Simulation summary

Experiment gives unstrained Bi2S3 (orthorhombic, Pnma) a band gap of 1.3 eV.
Q: What does HSE06+D3(BJ) give for bismuthinite (Bi2S3) (Pnma) (-2.4% uniaxial deformation along [001], cell otherwise fixed)?
A: The computed bandgap is 1.7 eV.

Task: estimate the DFT (PBEsol) result for monoclinic In2LuS2Te2 (Cm).
Answer: average volume per atom 27 Å^3/atom